Computed values

Compound  Space group  Case  Functional  Remark  Result  lab value
LiBeP  P4/nmm  -  HSE06@PBE  -  calculated band gap 1.84 eV  -
Mg$_{2}$SnSiN$_{4}$  I-4, #82  Si$_{Mg}^{×}$ center (site 1 of 2), 32-atom cell  PBEsol  -  avg. 1NN radial relaxation around the defect (+ outward, − inward) -0.196 Å; maximum host-atom displacement 0.198 Å  -
antifluorite Li$_{2}$O  -  (111) surface plane, 13.4 Å film  PBEsol  doubtful: it includes the strain energy of another functional's geometry  surface formation energy 0.63 J m-2  -
Na$_{2}$CdSnSe$_{4}$  C2/m, #12  (010) surface plane, 4.0 Å film  PBE0@PBE  -  calculated band gap 3.65 eV  -
Ni2GeSi  Pmc21  (010) surface, 5.7 Å film  LDA  -  average DOS within approximately ±0.2 eV of the Fermi level 0.665 states/eV per atom  -
CrB-type NbB  -  -  PBE  doubtful: it includes the strain energy of another functional's geometry  formation energy from the elements -0.76 eV per atom  -
Sn$_{2}$SSe  Amm2, #38  nanosheet, 1 layer  rev-vdW-DF2  -  cleavage energy E$_{cl}$ 0.49 J m-2  -
orthorhombic SrHfO$_{3}$  Pnma, #62  Ta$_{Hf}$ center, 25% Ta  r2SCAN  doubtful  total spin moment per cell 0.294 Bohr magnetons; highest spin magnetic moment among all atomic sites 0.090 Bohr magnetons  -
CaF2-type NiSi$_{2}$  -  Ru$_{Ni}$ center, 1 in 8  r2SCAN+rVV10  -  average DOS within approximately ±0.4 eV of the Fermi level 0.245 states/eV per atom  -
Cs$_{3}$SnPb$_{2}$I$_{9}$  P-3m1, #164  -  r2SCAN  -  mass per unit volume 4.594 g/cc; mean nearest-neighbour distance 3.397 Å; cell length a 8.908 Å; unit cell dimension c 10.91 Å; avg. distance from Sn to its 6 NNs 3.111 Å; avg. distance from Pb to its 6 NNs 3.169 Å  -
D019 MgCd3  P63/mmc  -  PBE  -  average volume per atom 21.8 Å^3/atom  volume 21.22 Å³/atom (diffraction)
HfTi2NiSi4  Pm  -  PBEsol  -  average DOS within approximately ±0.4 eV of the Fermi level 0.557 states/eV per atom; enthalpy of mixing ΔH$_{mix}$ from the Pm end members Ti$_{3}$NiSi$_{4}$ and Hf$_{3}$NiSi$_{4}$ 35.93 meV/atom  -